| Formula | Symmetry | Theory | Result | expt. |
|---|---|---|---|---|
| scheelite-type NaIO4 | I41/a | r²SCAN+D4 | heat of formation -0.7 eV per atom | formation enthalpy = -429.3 kJ/mol (298.15 K) |
| layered perovskite strontium pyroniobate | Cmc21 | r²SCAN+rVV10 | atomic volume 14 Å³ per atom | volume = 13.58 Å³/atom (diffraction) |